AK13 predicts that HgCdSSe in No. 156 (remark: doubtful) has a ⟨ε∞⟩ of 6.979 and a long-wavelength refractive index n∞ averaged over polarisation directions of 2.642.
HSE06+BSE predicts that the barium yttrium oxide BaY2O4 in No. 227 (biaxial ε∥ = +2.25%, (110) plane) has a refractive index n at 589 nm with electron-hole interaction of 2.029.
r2SCAN meta-GGA predicts that the niobium nitride Nb4N5 in No. 87 ([100] axis strained by +1.5%, remaining dimensions unchanged) (remark: without LO-TO splitting) has a maximum zone-center phonon frequency (no LO-TO splitting) of 648 1/cm.
r2SCAN meta-GGA predicts that Ga2Al2PSbAs2 in Fmm2 has a me* of 0.15 m0.
DFT-LDA gives the barium calcium arsenide BaCaAs2 in No. 187 (uniaxial strain ε = -1% along [1-100]) a lowest optical-branch frequency at the BZ center (negative for an imaginary mode) of 97.08 1/cm.
MACE-MPA-0 (machine-learned potential) predicts that Sc3CuAl3Si2 in P-62m has an incompressibility of 101 GPa.
PET-OMat-S (machine-learned potential) predicts that the Mo-Au-Cu compound MoAu2Cu in No. 123 has an incompressibility of 162 GPa.
SCAN+rVV10 gives wurtzite ZnO in P63mc a V/N of 11.7 Å³ per atom. As measured, it has a volume of 11.80 Å³/atom (diffraction).